DFT-LDA gives a (110) slab of TaCu₂Al in P4/mmm, tetragonal (10.1 Å film) a work function of 4.6 eV.

GGA-PBEsol gives CsRbAuP in Ama2, orthorhombic a bulk modulus of 20 GPa.

r2SCAN+SOC predicts that a (100) slab of SrLa₂S₂F₄ in I4/mmm, tetragonal (6.0 Å film) has a theoretical band gap of 1.9 eV.

r²SCAN gives Cl substituting for I (Cl_I) in CsGeBrI₂ in P1, triclinic (1 in 14) a lattice constant a of 5.763 Å, a lattice constant b of 6.034 Å, a lattice constant c of 5.998 Å, a mean distance from the doped site to its 2 nearest neighbours of 2.830 Å and a change in volume per atom of -0.830 %.

In the lab, ZrS2 (P-3m1) shows an ionisation energy of 6.9 eV (single crystal, (001) face, photoemission threshold). HISS predicts that a sheet of ZrS2 in R-3m (2 layers) has an ionization energy of 7.5 eV.

DFT-LDA predicts that a neutral Al monovacancy (V_Al) (site 1 of 2) in IrCoNi₂Al₄ in I4mm, tetragonal (32-atom cell, from the pure elements) (remark: doubtful: it includes the strain energy of another functional's geometry) has a formation energy of 3.2 eV.

LAK gives Cs₄BiSbO₅ in Cm, monoclinic a formation energy of -1.6 eV per atom.

HSE gives Bi substituting for Ta (Bi_Ta) (site 3 of 3) in Ta₃Nb₂V₂N₇ in P3m1, trigonal (8.33% Bi) a theoretical gap between filled and empty levels of 0.058 eV.

WC predicts that Zr₂TaNb₂Fe in C2/m, monoclinic has a density of states within about 0.4 eV of the Fermi level of 0.917 states/eV per atom.

r²SCAN gives Si substituting for C (Si_C) (site 3 of 3) in Hf₄Ti₄C₅ in R3m, rhombohedral (1 in 10) a substitution energy of 2.1 eV.

r²SCAN predicts that Hf₂TiGe₂ in P4/mbm, tetragonal has a lattice constant a of 6.908 Å, a lattice constant c of 3.751 Å, a density of 10.21 g/cm³, a mean distance to the nearest neighbour of 2.649 Å and a shortest distance between two atoms of 2.589 Å.

BEEF-vdW gives the (11-20) surface of Zr3NbC2N2 in R-3m (4.8 Å film) a work function of 3.5 eV.

HISS gives RhGe₄ in P3₁21, trigonal a density of states within about 0.4 eV of the Fermi level of 0.178 states/eV per atom.

GGA-PBEsol predicts that the (010) surface of IrNi5Zn6 in Cmmm (12.2 Å film) has a density of states within about 0.2 eV of the Fermi level of 0.442 states/eV per atom.

r2SCAN+SOC gives a (112̄0) slab of TiIrGe in P6̄m2, hexagonal (4.2 Å film) a density of states within about 0.2 eV of the Fermi level of 0.968 states/eV per atom.

HISS gives a neutral Pd monovacancy (V_Pd) (next to 6 Ag, 4 Pd and 2 Sn) in Pd₆Ag₅Sn in P2/m, monoclinic (24-atom cell) a density of states within about 0.4 eV of the Fermi level of 0.206 states/eV per atom.